Q: What does r2SCAN+SOC give for Na4AgAuAs2 (C2/m)?
A: The E_g (r2SCAN+SOC) is 0.71 eV.

Task: estimate the r2SCAN+SOC result for HgAgPO4 (#43).
Answer: E_g (r2SCAN+SOC) 0.74 eV

Q: What does r2SCAN+SOC give for AgBrCl6 (#2)?
A: The E_g (r2SCAN+SOC) is 0.73 eV.

Task: estimate the r2SCAN+SOC result for barium cerate (#74).
Answer: E_g (r2SCAN+SOC) 2.27 eV
Experiment gives BaCeO3 (Pnma) a band gap of 4.1 eV (optical absorption).

Task: estimate the r2SCAN+SOC result for NaZnHSe (R-3m).
Answer: E_g (r2SCAN+SOC) 2.71 eV

Task: estimate the r2SCAN+SOC result for C14H10N2O2 (P-1).
Answer: E_g (r2SCAN+SOC) 1.90 eV

Task: estimate the r2SCAN+SOC result for NaH2F3 (#62).
Answer: E_g (r2SCAN+SOC) 8.17 eV

Q: What does r2SCAN+SOC give for Tl3Na2KCl6 (#12)?
A: The E_g (r2SCAN+SOC) is 3.40 eV.

Task: estimate the r2SCAN+SOC result for Ta2BiO6F (#74).
Answer: E_g (r2SCAN+SOC) 2.35 eV

Task: estimate the r2SCAN+SOC result for V2K4O5S2 (#12).
Answer: E_g (r2SCAN+SOC) 1.98 eV

Task: estimate the r2SCAN+SOC result for MgNiO3 (R-3).
Answer: E_g (r2SCAN+SOC) 1.63 eV

Task: estimate the r2SCAN+SOC result for C7H3NO6U (#14).
Answer: E_g (r2SCAN+SOC) 2.36 eV

Q: What does r2SCAN+SOC give for Ti2CdSrO6 (#15)?
A: The E_g (r2SCAN+SOC) is 3.70 eV.

Q: What does r2SCAN+SOC give for Pb2As2O7 (C2/m)?
A: The E_g (r2SCAN+SOC) is 2.59 eV.

Task: estimate the r2SCAN+SOC result for C15H8O4 (#2).
Answer: E_g (r2SCAN+SOC) 1.69 eV

Q: What does r2SCAN+SOC give for sodium oxalate (#14)?
A: The E_g (r2SCAN+SOC) is 3.86 eV.

Task: estimate the r2SCAN+SOC result for CuCa2LiH6 (#225).
Answer: E_g (r2SCAN+SOC) 0.48 eV

Q: What does r2SCAN+SOC give for GaPSe3S (#1)?
A: The E_g (r2SCAN+SOC) is 1.81 eV.

Task: estimate the r2SCAN+SOC result for AuAl5Te8 (P-42m).
Answer: E_g (r2SCAN+SOC) 1.15 eV

Task: estimate the r2SCAN+SOC result for RbGeI2Br (#8).
Answer: E_g (r2SCAN+SOC) 0.61 eV

Task: estimate the r2SCAN+SOC result for Ac2N2Te (#15).
Answer: E_g (r2SCAN+SOC) 0.94 eV

Task: estimate the r2SCAN+SOC result for Cs7O2Br3 (#139).
Answer: E_g (r2SCAN+SOC) 1.07 eV

Task: estimate the r2SCAN+SOC result for CuLaCs2Cl6 (#225).
Answer: E_g (r2SCAN+SOC) 2.40 eV

Task: estimate the r2SCAN+SOC result for In3Tl2CsF12 (#166).
Answer: E_g (r2SCAN+SOC) 4.57 eV

Q: What does r2SCAN+SOC give for Ti3ZnLa2O10 (#119)?
A: The E_g (r2SCAN+SOC) is 2.59 eV.

Q: What does r2SCAN+SOC give for CdNa4Ge2Se6 (#5)?
A: The E_g (r2SCAN+SOC) is 2.31 eV.

Task: estimate the r2SCAN+SOC result for C11H12N2O (#4).
Answer: E_g (r2SCAN+SOC) 3.60 eV

Task: estimate the r2SCAN+SOC result for lead formate (#19).
Answer: E_g (r2SCAN+SOC) 3.81 eV

Task: estimate the r2SCAN+SOC result for ScBaRbSi3O9 (#14).
Answer: E_g (r2SCAN+SOC) 5.49 eV

Q: What does r2SCAN+SOC give for C11H12Cl2N2S2 (#43)?
A: The E_g (r2SCAN+SOC) is 3.04 eV.

Task: estimate the r2SCAN+SOC result for Au2Se3 (C2/c).
Answer: E_g (r2SCAN+SOC) 0.14 eV

Task: estimate the r2SCAN+SOC result for ThSrS3 (#62).
Answer: E_g (r2SCAN+SOC) 2.37 eV